TbNiSb₂ (P4/nmm) by r2SCAN meta-GGA → formation energy from the elements -0.77 eV atom⁻¹
Zn₂Ni₃Co₂Se₇ (C2) by r2SCAN meta-GGA → formation energy from the elements -0.41 eV atom⁻¹
Pb₂CdF₆ (P6̄2m) by HSE06 hybrid DFT → formation energy from the elements -2.31 eV atom⁻¹
Li₃Bi (P6₃/mmc) by r2SCAN meta-GGA → formation energy from the elements -0.54 eV atom⁻¹ [measured: Li3Bi (Fm-3m): formation enthalpy = -232.3 kJ/mol, or -0.6019 eV/atom]
Lu₁₂Re₃Ru₄ (P6̄) by r2SCAN meta-GGA → formation energy from the elements -0.29 eV atom⁻¹
LuAgSe2 (P212121) by r2SCAN meta-GGA → formation energy from the elements -1.35 eV atom⁻¹
ordered KI₀.₅Br₀.₅ (Fm3̄m) by r2SCAN+rVV10 → formation energy from the elements -1.78 eV atom⁻¹
RaTiO₃ (Pma2) by r2SCANh → formation energy from the elements -3.21 eV atom⁻¹
RbAgTe (P63/mmc) by r2SCAN meta-GGA → formation energy from the elements -0.77 eV atom⁻¹
Cu3MnO6 (P-3m1) by r2SCAN+U → formation energy from the elements -0.97 eV atom⁻¹
Ag2Mn3F12 (P-4m2) by DFT (PBE) → formation energy from the elements -2.04 eV atom⁻¹
Pd₂Ga (I4/mmm) by r2SCAN meta-GGA → formation energy from the elements -0.57 eV atom⁻¹ [measured: Pd2Ga (Pnma): formation enthalpy = -193.2 kJ/mol (powder, direct synthesis calorimetry)]
Cs₂ScInF₆ (Fm3̄m) by r2SCAN meta-GGA → formation energy from the elements -3.30 eV atom⁻¹
AcICl₃ (P2₁) by r2SCAN+rVV10 → formation energy from the elements -2.32 eV atom⁻¹
Li8Sb2O8(O2) (P-1) by r2SCAN meta-GGA → formation energy from the elements -1.87 eV atom⁻¹
Sr(NH3)2Cl2 (C2/m) by r2SCAN+rVV10 → formation energy from the elements -1.07 eV atom⁻¹
Ba2HfS4 (I4/mmm) by r2SCAN meta-GGA → formation energy from the elements -2.24 eV atom⁻¹
RbCo₅In₆ (P6/mmm) by r2SCAN meta-GGA → formation energy from the elements 0.14 eV atom⁻¹
(H₃O)NaH₃IO₆ (R3) by r2SCAN+rVV10 → formation energy from the elements -0.97 eV atom⁻¹
ThNH (Pnma) by r2SCANh → formation energy from the elements -1.48 eV atom⁻¹
CeOs₄B₄ (P4₂/nmc) by r2SCAN meta-GGA → formation energy from the elements -0.35 eV atom⁻¹
Li2Ta2N3 (P63/mmc) by r2SCAN meta-GGA → formation energy from the elements -1.10 eV atom⁻¹
Hf12Ta2Sn (R-3) by r2SCAN meta-GGA → formation energy from the elements 0.05 eV atom⁻¹
O'3-NaNiO₂ by HSE06+D3 → formation energy from the elements -1.43 eV atom⁻¹